Computed values

At the DFT (r2SCAN) level, the (001) face of V₂CuGa₄ (P4/mbm) shows a workfunction of 3.6 eV.

According to a hybrid's calculation of manganese's light (HSE06 ΔSCF on r2SCAN+U's structure, scaled to measurement), CaScGaO4 (Pnma) has a Mn²⁺ emission energy of 1.55 eV.

At the DFT (r2SCAN) level, Ba₆Ca₄V₆O₂₅ (P-3) shows a net spin moment of 0.0 μB per atom.

According to DFT (r2SCAN), MoIr₂ (C2/c) has an average volume per atom of 14 Å³/atom.